First-principles data

Q: What does DFT (LDA) give for Hf<sub>2</sub>GeSiO<sub>8</sub> in I-4, #82?
A: The volume is 9.7 Å³ per atom.

Q: What does DFT-PBE give for Mg10AlBi in C2?
A: The formation energy is -0.01 eV per atom.

Task: estimate the DFT-PBE result for NaLaZr2O6 in P4/mmm.
Answer: formation energy -3.17 eV per atom

Q: What does WC give for ordered TlCl<sub>0.5</sub>Br<sub>0.5</sub> in P4/mmm, #123?
A: The volume is 28.4 Å³ per atom.

Q: What does DFT-r2SCAN give for MgGeNAs in P3m1, #156?
A: The formation energy is -0.44 eV per atom.

Q: What does PET-OMAD-S (machine-learned potential) give for Pt<sub>8</sub>In<sub>2</sub>Sb in P4/mmm, #123?
A: The bulk modulus is 194 GPa.

Q: What does DFT-PBEsol give for ZnSe in R3m, #160 ((0001) biaxial strain, ε = +1%)?
A: The calculated band gap is 1.16 eV.
When unstrained ZnSe (zincblende, F-43m) is measured, the band gap is 2.7 eV (298 K).

Task: estimate the DFT-PBEsol result for Pb<sub>2</sub>ZrGeN<sub>4</sub> in Cm, #8 ((100) biaxial strain, ε = -1%).
Answer: lattice constant a 9.687 Å, lattice constant b 5.870 Å, lattice constant c 5.354 Å, density 8.205 g/cm³, mean distance to the nearest neighbour 2.003 Å and shortest distance from N to its first shell of neighbours 1.834 Å

Task: estimate the SCAN result for HgGeSe<sub>2</sub> in Pmn2<sub>1</sub>, #31 ((001) biaxial strain, ε = -1.2%) (remark: doubtful: it relaxed to a cell whose proportions differ from the given one's by over 8%).
Answer: calculated band gap 0.85 eV

Task: estimate the DFT-PBEsol result for cubic elpasolite Rb<sub>2</sub>KVF<sub>6</sub>.
Answer: lattice constant a 8.846 Å, density 3.598 g/cm³ and mean distance to the nearest neighbour 2.235 Å
In the lab, Rb2KVF6 (Fm-3m) shows a = 8.855 Å (elpasolite, powder diffraction) and a density of 3.59 g/cm³ (elpasolite, powder).

Q: What does PBE+D3 give for stannite Cu<sub>2</sub>CdSnS<sub>4</sub> ((001) biaxial strain, ε = -1.2%)?
A: The volume is 21.2 Å³ per atom.

Task: estimate the DFT-r2SCAN result for ZrTiO4 in P-4m2.
Answer: formation energy -3.41 eV per atom
Experiment gives ZrTiO4 (orthorhombic alpha-PbO2 type, disordered, Pbcn) a formation enthalpy of -2015 kJ/mol (powder, 298 K, oxide-melt solution calorimetry with tabulated oxide enthalpies).

Task: estimate the PET-OMat-S (machine-learned potential) result for ordered Mg<sub>0.5</sub>Cd<sub>0.5</sub>O in P4/mmm, #123.
Answer: bulk modulus 134 GPa

Q: What does DFT-PBE give for NaYS<sub>2</sub> in R-3m, #166?
A: The hole mass (harmonic mean over directions) is 0.581 m_e.

Task: estimate the DFT-PBE result for TlTe in I4/mcm, #140 ((100) in-plane biaxial strain of +2%, no out-of-plane cell relaxation).
Answer: mean in-plane stress, positive in tension 1.113 GPa

Task: estimate the DFT-r2SCAN result for a 2D sheet of ReSSe.
Answer: density of states at the Fermi level 0.574 states/eV per atom